DFT results

1. orthorhombic Ag5PS4Cl2 [Amm2]: r2SCAN volume per atom 21.5 Å³/atom; vs observed: volume 21.53 Å³/atom (diffraction)
2. tetragonal MgHgSn2P4 [I-4]: r2SCAN+rVV10 volume per atom 24.9 Å³/atom